Calculated properties

ZnHg6S2Se5 in R3m, using the Cd6ZnS2Se5 cell parameters by DFT (r2SCAN) (remark: without LO-TO splitting) → top zone-centre optical mode 268 cm^-1
VS2 in R3m, -3.6% uniaxial strain along [1-100], other dimensions held by r²SCAN+D3(BJ) → lowest Γ-point phonon frequency excluding acoustic modes (imaginary reported as negative) 223.2 cm^-1
AlHf4B2Te in P-6m2 by DFT (r2SCAN) → average DOS within approximately ±0.2 eV of the Fermi level 0.422 states/eV per atom
KHS in P21/m, +2.4% biaxial strain in the (001) plane, other dimensions held by DFT (r2SCAN) → lowest Γ-point phonon frequency excluding acoustic modes (imaginary reported as negative) 55.26 cm^-1, average electronic part of the relative permittivity 2.648, orientationally averaged refractive index in the long-wavelength limit 1.627
ordered Ga0.75Al0.25P in P3m1 by PET-OMAD-S (machine-learned potential) → atomic volume 20 Å3/atom
HP1-SiS2 in P21/c by DFT-LDA → calculated energy gap 2.6 eV
Hg3CdSTe3 in Amm2 by HISS → calculated energy gap 0.5 eV
ScZn2LiSe4 in I-42m by vdW-DF2 → directional harmonic mean hole mass ⟨1/m_h*⟩⁻¹ 1.154 m0
IrLiRb2O6 in Fm-3m by SevenNet-0 (machine-learned potential) → lowest Γ-point phonon frequency excluding acoustic modes (imaginary reported as negative) -177.7 cm^-1
W2TaS4 in C2/m by hybrid DFT (HSE06) → atomic volume 16 Å3/atom
Zr3HfCN3 in Pm-3m by hybrid DFT (HSE06) → average DOS within approximately ±0.2 eV of the Fermi level 0.233 states/eV per atom, arithmetic mean of the Voigt and Reuss shear moduli 188.8 GPa, Hill-averaged Young's modulus 459.2 GPa, elastic constant C11 564.1 GPa, elastic constant C12 122.3 GPa, elastic constant C44 170.0 GPa
Bi2SnS2Te2 in R3m by r²SCAN+rVV10 → formation energy -0.4 eV per atom
MgLaYAl in F-43m by PET-MAD-S 1.6 (machine-learned potential) → formation energy -0.3 eV per atom
2H-CuGaO2 in P6_3/mmc by MS0 → atomic volume 11 Å3/atom; vs experimental value: CuGaO2 (R-3m): volume 11.32 Å³/atom (diffraction)
Ta8Ag in I4/mmm by PET-OMat-S (machine-learned potential) → arithmetic mean of the Voigt and Reuss shear moduli 51.78 GPa, Hill-averaged Young's modulus 141.3 GPa, elastic constant C11 224.1 GPa, elastic constant C12 146.2 GPa, elastic constant C13 149.5 GPa, elastic constant C33 230.1 GPa
CsCl-type BaTe, -1.5% biaxial strain parallel to (001), zero out-of-plane strain by DFT (r2SCAN) → calculated energy gap 1.1 eV
ordered SrS0.2Se0.8 in I4/mmm, 1 GPa by PET-MAD-S 1.6 (machine-learned potential) (remark: without LO-TO splitting) → top zone-centre optical mode 246 cm^-1
ordered ScAs0.25Sb0.75 in Cmmm by r²SCAN+SOC → atomic volume 24 Å3/atom
Sc5InN6 in P2/m by DFT (PBEsol) → directional harmonic mean hole mass ⟨1/m_h*⟩⁻¹ 0.426 m0, arithmetic mean of the Voigt and Reuss shear moduli 145.7 GPa, Hill-averaged Young's modulus 354.0 GPa, Voigt-Reuss-Hill Poisson ratio ν_VRH 0.215, v_L (polycrystal) 8.827 km s⁻¹
Na2TeO4 in I4/mmm by DFT-LDA → atomic volume 13 Å3/atom; vs experimental value: Na2TeO4 (Pbcn): volume 13.22 Å³/atom (diffraction)
Sr3Al2O6 in I4/mmm, +1.6% biaxial strain in the (001) plane, other dimensions held by hybrid DFT (HSE06) → calculated energy gap 3.5 eV; vs experimental value: unstrained Sr3Al2O6 (Pa-3): band gap 6.3 eV
Cu4Zn2Ca in I4/mmm by DFT (r2SCAN) → average DOS within approximately ±0.2 eV of the Fermi level 0.336 states/eV per atom
In3TiSc2 in P4/mmm by DFT (r2SCAN) → atomic volume 21 Å3/atom
InNi2PdSb in P3m1, 2.5 GPa by DFT (r2SCAN) → atomic volume 16 Å3/atom